Calculated properties

* NaWO2 [R-3m]: PBEsol volume per atom 10 Å³ per atom
* hexagonal ferrous selenide [P63/mmc], +1.5% equibiaxial strain in (0001): PET-OMat-S (machine-learned potential) volume per atom 17 Å³ per atom [expt.: unstrained FeSe (P63/mmc): volume 17.06 Å³/atom (diffraction)]
* MoSSe [P-6m2], -1% strain applied along the [11-20] axis: r²SCAN+rVV10 hole effective mass (harmonic mean over directions) 0.760 m_0
* Cu4Zn [P-6m2], +1.8% shear strain between [0001] and [11-20]: PBE computed bandgap 0.0 eV
* ordered In0.25Ga0.75Se [Cm], +0.75% strain applied along the [100] axis: HSE06@PBE computed bandgap 1.3 eV
* IrAl2 [P4/mmm]: PET-OMat-S (machine-learned potential) volume per atom 17 Å³ per atom
* beta-Sn3N4 [P63/m]: r2SCAN computed minimum direct band gap 0.541 eV [expt.: Sn3N4 (Fd-3m): band gap 1.6 eV (powder, soft X-ray absorption and emission spectroscopy)]
* PbGe4Se5 [I4/mmm]: PET-OMat-S (machine-learned potential) enthalpy of formation -0.2 eV/atom